Calculated properties

Ba2CaMoO6 (space group Fm-3m) by r²SCAN -> volume 14.8 Å³ per atom; vs experiment: volume 14.71 Å³/atom (diffraction)
Ru4AlSi3 (space group R3) by r²SCAN -> spin polarisation of the current, negative for the minority spin 0.0 %, lowest plasma frequency of any direction 2.51 eV, highest plasma frequency of any direction 2.55 eV, resistivity times mean free path 26.1 10⁻¹⁶ Ω m², resistivity times mean free path, along the best axis 25.9 10⁻¹⁶ Ω m², resistivity times mean free path, along the worst axis 26.4 10⁻¹⁶ Ω m²
ScPtAs (space group F-43m) by r²SCAN -> formation energy -0.97 eV per atom
Hg2WTe2O8 (space group C2/c) by HSE06, of the electrons alone, at long wavelengths -> birefringence 0.231, refractive index 1.733
MoAl11 (space group P-31m) by PBEsol, Reuss's bound at 300 K -> Reuss bulk modulus at 300 K by PBEsol 91.8 GPa
MoSe2 (space group P31m) by HSE06, on the structure from r²SCAN+rVV10, of the electrons alone, at long wavelengths -> refractive index in HSE06 4.020, birefringence in HSE06 1.766; vs experiment: MoSe2 (2H, P63/mmc): refractive index 4.83 (at 750 nm, Kramers-Kronig reflectivity); MoSe2 (layered, uniaxial, P63/mmc): size of the birefringence 1.44 (at 1550 nm, optically negative, spectroscopic ellipsometry)
La2ThO4Te (space group P4/mmm) by DD-RSH-CAM with spin-orbit coupling -> calculated excess of the least direct gap over the band gap by DD-RSH-CAM 0.04 eV
IrAsSe (space group P213) by r²SCAN+rVV10 -> static dielectric constant 18.6
Sn2SiS4 (space group C2/c) by r²SCAN+rVV10 -> volume 26.0 Å³ per atom
Zr2B2C (space group R-3m) by PBEsol, at 300 K with vibrations -> volume at 300 K with vibrations by PBEsol 11.25 Å³ per atom
La3BiN (space group Pm-3m) by GGA-PBEsol -> coherence length without defects 84 nm, product of λ and the phonons' mean square energy 188 meV², spread of the superconducting gap over the Fermi surface 39 %, London penetration depth without defects 54 nm, logarithmic mean energy of the phonons that couple 9.3 meV
LaRh2Ga (space group Cmcm) by GGA-PBE -> magnetic moment 0.00 μB per atom